| compound | symmetry | measured | method | result |
|---|---|---|---|---|
| B1 BaO | - | Poisson's ratio = 0.256 (rock salt, single crystal, 298 K, Hill average from single-crystal constants, ultrasonic pulse), longitudinal speed of sound = 4.528 km/s (rock salt, 296 K, adiabatic, Hill average of single-crystal constants, ultrasonic pulse), transverse speed of sound = 2.43 km/s (rock salt, 298 K, adiabatic, Hill average of single-crystal constants, ultrasonic pulse), Debye temperature = 370 K (rock salt, calorimetric, from very high temperature heat capacity) | DFT-PBEsol | Poisson's ratio (Hill average) 0.292; longitudinal speed of sound in a polycrystal 4.562 km/s; transverse speed of sound in a polycrystal 2.472 km/s; elastic Debye temperature 299.2 K |
| rock-salt RbBr | Fm-3m | Poisson's ratio = 0.267 (298.15 K), longitudinal speed of sound = 2.587 km/s (NaCl structure, polycrystal, derived from elastic constants and density, VRH average), transverse speed of sound = 1.403 km/s (isotropic speed), Debye temperature = 131 K (calorimetric, limit T to 0 K) | DFT (LDA) | Poisson's ratio (Hill average) 0.308; longitudinal speed of sound in a polycrystal 2.819 km/s; transverse speed of sound in a polycrystal 1.485 km/s; elastic Debye temperature 148.4 K |
| CsCl-type KCl | - | KCl (rock salt, Fm-3m): longitudinal speed of sound = 3.929 km/s (single crystal, 298 K, Hill average of single-crystal elastic constants, ultrasonic pulse); KCl (rocksalt, Fm-3m): Poisson's ratio = 0.29; KCl (sylvite, Fm-3m): transverse speed of sound = 2.18 km/s (isotropic polycrystalline average), Debye temperature = 230 K | DFT-PBEsol | Poisson's ratio (Hill average) 0.274; longitudinal speed of sound in a polycrystal 3.996 km/s; transverse speed of sound in a polycrystal 2.230 km/s; elastic Debye temperature 249.0 K |
| rock-salt ScN | Fm-3m, #225 | Debye temperature = 721 K | DFT-PBEsol | Poisson's ratio (Hill average) 0.191; longitudinal speed of sound in a polycrystal 9.978 km/s; transverse speed of sound in a polycrystal 6.164 km/s; elastic Debye temperature 905.1 K |
| rock-salt YS | - | Poisson's ratio = 0.284 (single crystal, isotropic average of ultrasonic single-crystal elastic constants), longitudinal speed of sound = 5794 m/s (NaCl type, polycrystal), transverse speed of sound = 3181 m/s (NaCl type, polycrystal), Debye temperature = 370 K (from elastic constants, calculated from measured sound velocities, sound velocity) | DFT-PBEsol | Poisson's ratio (Hill average) 0.303; longitudinal speed of sound in a polycrystal 5.820 km/s; transverse speed of sound in a polycrystal 3.094 km/s; elastic Debye temperature 377.2 K |
| MgAl2O4 spinel | Fd-3m | Poisson's ratio = 0.28 (300 K, isotropic, derived from measured elastic moduli), longitudinal speed of sound = 10 km/s (298 K), transverse speed of sound = 5470 m/s (spinel, average value), Debye temperature = 860 K | DFT-PBEsol | Poisson's ratio (Hill average) 0.280; longitudinal speed of sound in a polycrystal 9.523 km/s; transverse speed of sound in a polycrystal 5.263 km/s; elastic Debye temperature 823.5 K |
| BaH2 | Fm-3m | - | DFT (LDA) | Poisson's ratio (Hill average) 0.273; longitudinal speed of sound in a polycrystal 3.810 km/s; transverse speed of sound in a polycrystal 2.128 km/s; elastic Debye temperature 261.2 K |
| villiaumite (NaF) | - | Poisson's ratio = 0.236 (NaCl structure, polycrystal, 298 K, Voigt-Reuss-Hill average of single-crystal constants, from single-crystal elastic constants), longitudinal speed of sound = 5.66 km/s (cubic, single crystal, 298 K), transverse speed of sound = 3.33 km/s (isotropic speed), Debye temperature = 492 K (cubic, single crystal) | DFT-PBE | Poisson's ratio (Hill average) 0.231; longitudinal speed of sound in a polycrystal 5.655 km/s; transverse speed of sound in a polycrystal 3.345 km/s; elastic Debye temperature 469.8 K |
| rock-salt CaS | Fm-3m, #225 | - | DFT-PBE | Poisson's ratio (Hill average) 0.219; longitudinal speed of sound in a polycrystal 6.553 km/s; transverse speed of sound in a polycrystal 3.932 km/s; elastic Debye temperature 453.6 K |
| cubic LiAg7 | Fm-3m, #225 | - | DFT-PBEsol | Poisson's ratio (Hill average) 0.340; longitudinal speed of sound in a polycrystal 3.957 km/s; transverse speed of sound in a polycrystal 1.946 km/s; elastic Debye temperature 256.1 K |
| Si | - | Poisson's ratio = 0.279, microindentation hardness = 1150 kgf/mm², longitudinal speed of sound = 8433 m/s (diamond structure), transverse speed of sound = 5.84 km/s (approximate, anisotropic), Debye temperature = 636 K (diamond, calorimetric, low-temperature limit) | DFT-PBE | Poisson's ratio (Hill average) 0.216; Vickers hardness (empirical estimate) 9.394 GPa; longitudinal speed of sound in a polycrystal 8.680 km/s; transverse speed of sound in a polycrystal 5.222 km/s; elastic Debye temperature 628.8 K |
| K2S | Fm-3m | - | DFT-PBEsol | Poisson's ratio (Hill average) 0.286; longitudinal speed of sound in a polycrystal 4.258 km/s; transverse speed of sound in a polycrystal 2.332 km/s; elastic Debye temperature 241.3 K |